Calculated properties

1. orthorhombic Pb₂OFI (Cmme): r²SCAN+rVV10 volume 23.4 Å³ per atom
2. monoclinic Sn₄Se₃S₅ (Cm): HSE06+D3(BJ) calculated smallest direct gap 1.927 eV, hole mass (harmonic mean over directions) 0.774 m_e; vs measured: SnS1.25Se0.75 (alloy, P-3m1): optical gap = 1.71 eV (300 K, piezoreflectance)
3. GaAl3PAs3 (Amm2), +3% biaxial strain in the (001) plane, other dimensions held: M05-2X calculated band gap 3.79 eV
4. rhombohedral InTlNa₂F₆ (R3), sheared by +3% between the [0001] and [112̄0] axes: CAM-B3LYP calculated smallest direct gap 8.443 eV
5. tetragonal RbCsGeF₄Br₂ (I4̄m2): LDA electron effective mass 0.55 electron masses
6. hexagonal burnt lime (P6₃mc): rVV10 (remark: without LO-TO splitting) highest zone-center phonon 466 cm⁻¹; vs measured: CaO (Fm-3m): highest zone-centre phonon = 311 cm⁻¹
7. Al4N3Sb (Pmm2), on the lattice of Al4N3As: HSE06 calculated band gap 0.00 eV
8. orthorhombic SnRh₅ (Cmmm): r²SCAN volume 14.6 Å³ per atom
9. BaIn2O4 (Fd-3m), at 1.5 GPa: r²SCAN static dielectric constant 10.4
10. tetragonal ZnCaN (P4₂/mmc): r²SCAN (remark: doubtful: two programs disagree under PBEsol) resistivity times mean free path, ρλ (along c) 43.72 10⁻¹⁶ Ω m²
11. chalcopyrite CGSe, at 1 GPa: r²SCAN lowest optical phonon at the zone centre (negative if imaginary) 64.55 cm⁻¹, mean lattice thermal conductivity at 300 K 9.631 W/(m K), lattice thermal conductivity across the c axis at 300 K 9.262 W/(m K), lattice thermal conductivity along the c axis at 300 K 10.37 W/(m K), mean lattice thermal conductivity at 300 K with a single isotope of each element 9.725 W/(m K)
12. ZnS (P63mc), +2% biaxial strain in the (0001) plane: PBEsol calculated band gap 1.87 eV; vs measured: unstrained ZnS (zinc blende, F-43m): band gap = 3.68 eV (direct, bulk)
13. monoclinic TlCoSi (P2₁/m): HSE06 volume 16.4 Å³ per atom
14. monoclinic Bi₂Ag₂Ba₂SeS₅ (Pm): PBEsol (remark: doubtful) hole mass (harmonic mean over directions) 1.575 m_e
15. WC-type molybdenum mononitride: r²SCAN density of states within about 0.2 eV of the Fermi level 0.533 states/eV per atom, mean Fermi velocity 6.453 10⁵ m/s
16. rhombohedral Ga₃AlMg₂O₈ (R3̄m), sheared by +1.5% between the [112̄0] and [11̄00] axes: PBEsol (remark: without LO-TO splitting) highest zone-center phonon 693 cm⁻¹
17. trigonal MoTaS₃Te (P3m1), -2% (0001) biaxial strain: LDA density of states within about 0.2 eV of the Fermi level 0.869 states/eV per atom, largest spin moment on one atom 0.000 μB
18. rhombohedral MoNa₂Br₆ (R3̄): HSE06 (remark: doubtful) calculated band gap 1.12 eV
19. orthorhombic PtCoW (Imm2), uniaxial [010] strain of -2%: r²SCAN lattice constant a 2.720 Å, lattice constant b 3.629 Å, lattice constant c 8.260 Å, density 17.84 g/cm³, mean distance to the nearest neighbour 2.595 Å, shortest distance from Pt to its first shell of neighbours 2.645 Å
20. CaZnGa (P63/mmc): HSE06 calculated band gap 0.00 eV
21. trigonal Sn₂MgTe₃ (P3̄m1): HSE06 (remark: doubtful: it includes the strain energy of another functional's geometry) formation energy -0.48 eV per atom
22. tetragonal CoWZrSi₂ (I4̄m2), +1.5% (110) biaxial strain: PBEsol magnetic moment 0.25 μB per atom
23. orthorhombic HfAl₂N (Immm): r²SCAN+D3(BJ) volume 14.0 Å³ per atom
24. rhombohedral germanium carbide (R3̄m): HSE06 calculated smallest direct gap 2.694 eV
25. SrCO3 (R3m): BEEF-vdW electron effective mass 0.88 electron masses
26. trigonal HfBaSb₂O₈ (P3̄m1): PBEsol shear modulus (Hill average) 23.65 GPa, Young's modulus (Hill average) 62.99 GPa, elastic constant C11 119.8 GPa, elastic constant C12 74.45 GPa, elastic constant C13 25.77 GPa
27. hexagonal NiHfAs (P6₃/mmc): PBEsol+DMFT largest lasting moment of a d shell in the paramagnet 0.045 μB, largest instantaneous moment of a d shell 0.975 μB, mass enhancement of the quasiparticles 1.095
28. Ta5Pd (Cmmm): MACE-MPA-0 (machine-learned potential) formation energy -0.09 eV per atom
29. Rb4HCl2Br (P2/m), on the lattice of Cs4HCl2Br: r²SCAN calculated band gap 3.33 eV
30. orthorhombic Cu₂GeSeTe₂ (Cmc2₁): PET-OMat-S (machine-learned potential) elastic Debye temperature 198.0 K
31. tetragonal titanium orthosilicate (I4̄m2): PBEsol lowest optical phonon at the zone centre (negative if imaginary) 246.8 cm⁻¹, mean electronic relative permittivity 5.007, long-wavelength refractive index (mean over directions) 2.238, birefringence (extraordinary less ordinary index) 0.066
32. monoclinic strontium metatantalate (C2/m): r²SCAN (remark: without LO-TO splitting) highest zone-center phonon 858 cm⁻¹